Simulation summary

ScGaN2 in P4/mmm, -2.4% uniaxial strain along [100]
functional: DFT (PBEsol)
mean atomic volume: 10.3 Å3/atom

Cd2SeTe in #156, +3% isotropic strain within the (0001) plane
functional: PET-MAD-S 1.6 (machine-learned potential)
mean atomic volume: 33.2 Å3/atom

Ca2TiMnO6 in P4/mmm
functional: DFT (PBEsol)
remark: not the ground state
max. atomic spin moment ms: 2.566 μ_B

LaOs4As12 in #204
functional: DFT (PBE)
lattice parameter along the a axis: 8.635 Å
calculated density: 9.278 g/cm3
average nearest-neighbour interatomic distance: 2.522 Å
measured: a = 8.542 Å (single crystal, 295 K, single-crystal X-ray diffraction)

InGaP2 in #156, +1.5% isotropic strain within the (0001) plane
functional: PET-OMat-S+D3(BJ) (machine-learned potential)
mean atomic volume: 23.4 Å3/atom

Ag4CuNiSn2 in #115
functional: DFT (PBE)
total DOS at the Fermi energy: 0.367 states/eV per atom

AlBNAs in #187, +1% isotropic strain within the (0001) plane
functional: DFT-LDA
mean atomic volume: 15.4 Å3/atom

SiSn in #119
functional: SCAN
calculated Eg: 0.00 eV